Within r2SCAN+rVV10, averaged at 300 K, strontium scandium telluride (SrSc2Te4) in Pnma, #62 is found to have a mean hole effective mass mh* of 0.45 mₑ. Within DFT-r2SCAN, cuprite (red copper oxide) is found to have a volume of 12.8 Å³/atom. In experiments on it, the volume is 12.97 Å³/atom (diffraction). low-temperature covellite (copper(II) sulphide) was studied in DFT-r2SCAN, where its volume equals 16.7 Å³/atom. As measured, it has a volume of 16.71 Å³/atom (8 K, diffraction). Within an independent-particle absorption spectrum (r2SCAN, shifted to HSE06's gap), Ga2SbP in P-4m2, #115 (gap: HSE06, wavelength: 589, thickness: 500) is found to have a calculated optical absorption edge minus bandgap of 0.19 eV, a n at 589 nm of 3.93 and a refractive-index anisotropy at 589 nm of 0.082. Within r2SCAN+rVV10, intermetallic Pt8Au in Immm, #71 is found to have a density of 21.17 g cm⁻³, an energy above the lowest-energy combination of other phases of 30 meV per atom, a cohesive energy (E_coh) of 5.84 eV/atom and a total density of states (TDOS) at EF of 1.50 per eV per atom. Al2SiO5 in Pnnm was studied in DFT-r2SCAN, where its magnetic moment per atom equals 0.00 μB/atom. gallium bismuth telluride (GaBi2Te) in P4/mmm, #123 was studied in r2SCAN+rVV10, where its volume equals 30.3 Å³/atom. GdCdGa in P-62m was studied in DFT-r2SCAN, where its volume equals 22.5 Å³/atom. Within r2SCAN+rVV10, Mg5Te4S in I-4, #82 (temperature: 300) is found to have a largest eigenvalue of κ_lat (r2SCAN, phonon BTE, T = 300 K) of 8.06 W/(m K), an average lattice thermal conductivity κL at 300 K without isotope scattering (Boltzmann transport equation, r2SCAN) of 7.99 W/(m K), a r2SCAN BTE 4ph share of heat-carrying phonon scattering at T = 300 K of 14.0 %, a thermal-conductivity-weighted median phonon mean free path at 300 K from r2SCAN BTE calculations of 165.9 nm, a r2SCAN-BTE κl ∥ a at 300 K of 8.06 W/(m K) and a κph(300 K) parallel to b from the Peierls–Boltzmann equation at the r²SCAN level of 8.06 W/(m K). ZnBeO2 in Pna21 (temperature: 300) was studied in Boltzmann equation in r2SCAN, where its average lattice thermal conductivity at 300 K (r2SCAN) equals 22.9 W/(m K), its worst-direction phonon thermal conductivity kph at 300 K (Boltzmann transport, r2SCAN) equals 20.73 W/(m K), its r2SCAN Boltzmann-transport lattice thermal conductivity anisotropy (highest/lowest direction) at 300 K equals 1.16, its ⟨Γ/ω⟩ (phonon BTE, r2SCAN, 300 K) equals 0.91 % and its coherence fraction κC/(κP + κC) at 300 K from r2SCAN BTE calculations equals 1.61 %. magnesium germanium nitride in I-42d, #122 was studied in an optimally tuned hybrid (PBE-based), where its tuned percentage of short-range HF exchange equals 23.2 % and its Wannier function spread (tuning orbital) equals 1.38 Å². Within DFT-HSE06, bismuth scandium oxide in R3c, #161 is found to have a calculated band gap of 4.46 eV. Within Boltzmann equation in r2SCAN, X2-yttrium oxyorthosilicate is found to have a coherence fraction κC/(κP + κC) at 300 K from r2SCAN BTE calculations of 12.74 %, a r2SCAN Boltzmann-transport lattice thermal conductivity anisotropy (highest/lowest direction) at 300 K of 1.10, a worst-direction phonon thermal conductivity kph at 300 K (Boltzmann transport, r2SCAN) of 3.59 W/(m K), a ⟨Γ/ω⟩ (phonon BTE, r2SCAN, 300 K) of 1.77 % and an average lattice thermal conductivity at 300 K (r2SCAN) of 3.7 W/(m K). Experimentally, it has a thermal conductivity of 1.95 W/(m K) (polycrystal, 295 K, hot disk). Within a learned potential, in random cells that it relaxed and DFT didn't, Hf3Zr9O4 in R32 (pair: Hf Zr) is found to have an ordering energy from a machine-learning potential, with cells relaxed by the potential rather than by DFT of 0.0 meV per atom. Within r2SCAN with independent particles and HSE06's gap, at 589 nm, scandium gallium oxide (ScGaO3) in C2/m, #12 (gap: HSE06, wavelength: 589, thickness: 500) is found to have a n at 589 nm (for ħω < direct Eg) of 1.92 and an optical birefringence at λ = 589 nm (provided ħω is below the direct bandgap) of 0.069. Zn5Te4Se in R3m, #160 was studied in Boltzmann equation in r2SCAN, where its coherence fraction κC/(κP + κC) at 300 K from r2SCAN BTE calculations equals 1.00 %, its r2SCAN Boltzmann-transport lattice thermal conductivity anisotropy (highest/lowest direction) at 300 K equals 1.09, its worst-direction phonon thermal conductivity kph at 300 K (Boltzmann transport, r2SCAN) equals 9.43 W/(m K), its ⟨Γ/ω⟩ (phonon BTE, r2SCAN, 300 K) equals 1.20 % and its average lattice thermal conductivity at 300 K (r2SCAN) equals 10.0 W/(m K). Within r2SCAN+rVV10, harmonic, CsCl-type LaZn (element: Zn) is found to have a lowest Γ-point optical phonon frequency (r2SCAN, negative if imaginary) of 121 cm⁻¹, a frequency of the top phonon branch at Γ at the r2SCAN level, ignoring LO-TO splitting of 121 cm⁻¹, a r2SCAN frequency of the softest cell-doubling mode (imaginary shown as negative) of -23 cm⁻¹, a largest imaginary phonon frequency (r2SCAN, given as negative, 0 if none) of -23 cm⁻¹ and an ω_max (r2SCAN) of 130 cm⁻¹. KSn(SO4)F in P-1, #2 was studied in r2SCAN+rVV10, where its magnetic moment per atom equals 0.00 μB/atom. titanium gallium oxide (Ti3GaO) in Pm-3m, #221 was studied in r2SCAN+rVV10 (remark: the magnetic order is undecided), where its magnetic moment per atom equals 0.55 μB/atom. The (111) surface of Sc4TiNi5 in P4/mmm (no spin) was studied in DFT-r2SCAN, where its surface energy γ equals 1.56 J/m2. vanadium boride (V3B2) in P4/mbm, #127 was studied in DFT-r2SCAN, where its ρ(300 K) for 8 nm × 8 nm wire (r2SCAN, SOC-corrected where applicable) equals 19.9 micro-ohm cm, its Drude scattering time τ at 300 K equals 30.4 fs, its phonon contribution to the resistivity at 77 K from Ziman's formula with the r2SCAN functional and any spin-orbit coupling (SOC) correction equals 0.33 micro-ohm cm, its unscreened plasma frequency ωp from the r²SCAN functional equals 4.08 eV, its relative increase in electron-phonon resistivity with temperature at 300 K in r²SCAN (spin-orbit correction included, if any) equals 0.484 % per K and its resistivity anisotropy ρ_max/ρ_min (r2SCAN, with any spin-orbit correction) equals 1.74. Within Boltzmann equation in r2SCAN, CdSnSbP in Cc, #9 is found to have a coherence fraction κC/(κP + κC) at 300 K from r2SCAN BTE calculations of 0.74 %, a r2SCAN Boltzmann-transport lattice thermal conductivity anisotropy (highest/lowest direction) at 300 K of 1.18, a worst-direction phonon thermal conductivity kph at 300 K (Boltzmann transport, r2SCAN) of 5.97 W/(m K), a ⟨Γ/ω⟩ (phonon BTE, r2SCAN, 300 K) of 0.99 % and a direction-averaged lattice contribution to the thermal conductivity at 300 K from Boltzmann transport theory at the r2SCAN level of 6.43 W/(m K). Within DFT-r2SCAN, gadolinium indium oxide (Gd3InO6) in R-3, #148 is found to have a frequency of the lowest Γ-point optical mode of 78 cm⁻¹. Ag2CdGeTe4 in I-4, #82 (temperature: 300, grain: 20, mass of: Ag, mass: 63.5) was studied in Boltzmann equation in r2SCAN+rVV10, with Ag's mass set to 63.5, where its off-diagonal share of the phonon thermal conductivity at 300 K from r2SCAN Boltzmann transport with one atomic species assigned a different mass equals 11.54 %, its 4-phonon to total scattering rate ratio τ_4ph⁻¹/τ_tot⁻¹ for heat-carrying modes with one element's mass rescaled (phonon BTE, r2SCAN, 300 K) equals 28.8 %, its mean free path Λ50 at which the normalized cumulative κ_lat reaches 0.5 (r²SCAN BTE, one element's mass modified, T = 300 K) equals 21.2 nm, its κph,a (300 K, r2SCAN BTE, modified mass for one atomic species) equals 0.98 W/(m K), its b-axis lattice thermal conductivity at 300 K (BTE, r2SCAN) with the atomic mass of one element changed equals 0.98 W/(m K) and its c-axis lattice thermal conductivity at 300 K from the Boltzmann transport equation in r2SCAN with the atomic mass of one element altered equals 0.95 W/(m K). The (0001) surface of Sb2Se2S in R-3m was studied in r2SCAN+D4, where its surface energy γ equals 0.13 J/m2. The (010) face of titanium tin oxide (Ti3SnO8) in P2, #3 was studied in r2SCAN+rVV10, where its surface energy γ equals 1.54 J/m2. SrTeO4 in P21/c was studied in G0W0 from r2SCAN, before the exciton, where its calculated G₀W₀ quasiparticle gap (excitonic effects neglected) equals 5.40 eV. Y4GeS3 in I4/mmm, #139 was studied in DFT-r2SCAN, where its volume equals 22.3 Å³/atom. tetradymite-type Sb2Te2S was studied in DFT-r2SCAN, where its magnetic moment per atom equals 0.00 μB/atom. CsCl-type AgZn was studied in linear response in r2SCAN, where its electron-phonon coupling strength from r²SCAN with any correction for spin-orbit interaction equals 0.40. Within DFT-r2SCAN, Ho4As3S in I4/mmm, #139 is found to have a ρ(300 K) for 8 nm × 8 nm wire (r2SCAN, SOC-corrected where applicable) of 37.5 micro-ohm cm, a Drude scattering time τ at 300 K of 17.6 fs, a phonon contribution to the resistivity at 77 K from Ziman's formula with the r2SCAN functional and any spin-orbit coupling (SOC) correction of 2.84 micro-ohm cm, an unscreened plasma frequency ωp from the r²SCAN functional of 3.92 eV, a relative increase in electron-phonon resistivity with temperature at 300 K in r²SCAN (spin-orbit correction included, if any) of 0.362 % per K and a resistivity anisotropy ρ_max/ρ_min (r2SCAN, with any spin-orbit correction) of 1.06. Within DFT-PBEsol, Hf2SbO2 in I4/mmm, #139 is found to have a ρ(300 K) of 27.9 micro-ohm cm.